Computed values

Si3 Y5 (I4/mcm, no. 140); GGA-PBEsol; volume per atom 23.3 Å³ per atom
Co1 Ga1 Pt1 Sc1 (F4̄3m, no. 216); r²SCAN; volume per atom 14.9 Å³ per atom
Al1 As1 O6 Ti1 (P312, no. 149); HSE; volume per atom 9.2 Å³ per atom
K2HgO2 (I4/mmm); r²SCAN; volume per atom 21.2 Å³ per atom [experiment: volume 21.42 Å³/atom (diffraction)]
Tl3InO6 (Ia-3); HSE; volume per atom 14.2 Å³ per atom
Ba2 Nb1 O6 Rh1 (Fm3̄m, no. 225); HSE; volume per atom 13.1 Å³ per atom
Ba2RuO3 (Immm); r²SCAN; volume per atom 17.6 Å³ per atom
Ac2 O2 Po1 (I4/mmm, no. 139); r²SCAN; volume per atom 25.5 Å³ per atom
Ba6 Ge4 K2 Te5 (C2, no. 5); r²SCAN+rVV10; volume per atom 38.1 Å³ per atom
Co2 N1 (Pnnm, no. 58); r²SCAN; volume per atom 9.2 Å³ per atom [experiment: volume 9.52 Å³/atom (diffraction)]
In4 Sn1 Te4 (I4̄3m, no. 217); r²SCAN+rVV10; volume per atom 38.4 Å³ per atom
Bi4 Co6 O19 (I23, no. 197); r²SCAN; volume per atom 10.8 Å³ per atom
B-type Tm₂SiO₅; HSE; volume per atom 12.9 Å³ per atom [experiment: Tm2SiO5 (P21/c): volume 12.20 Å³/atom (diffraction)]
Fe2 Mn2 O13 Sr6 (Cmmm, no. 65); r²SCAN+U; volume per atom 13.0 Å³ per atom
Cs1 Ga1 Sb4 Se12 Si2 (I4̄2d, no. 122); r²SCAN+rVV10; volume per atom 33.5 Å³ per atom
B1 O4 V1 (C222₁, no. 20); r²SCAN; volume per atom 13.7 Å³ per atom
Ag1 Ga3 Te5 (P2₁3, no. 198); r²SCAN+rVV10; volume per atom 29.9 Å³ per atom
Sb2Te3 (P21/c); r²SCAN+rVV10; volume per atom 33.8 Å³ per atom [experiment: Sb2Te3 (R-3m): volume 31.97 Å³/atom (302 K, diffraction)]
Cl2 K2 O1 Rb2 (I4/mmm, no. 139); r²SCAN+rVV10; volume per atom 30.1 Å³ per atom
AgAlSeS (P1); r²SCAN+rVV10; volume per atom 22.6 Å³ per atom
Er1 Ir1 Ni4 (P6/mmm, no. 191); r²SCAN; volume per atom 14.1 Å³ per atom
Cs3 Pt1 Rb1 Te1 (Pmc2₁, no. 26); r²SCAN+rVV10; volume per atom 43.2 Å³ per atom
Al (P-3m1); r²SCAN; volume per atom 16.6 Å³ per atom [experiment: Al (Fm-3m): volume 16.41 Å³/atom (diffraction)]
MgZnSiO4 (Pnma); HSE; volume per atom 10.5 Å³ per atom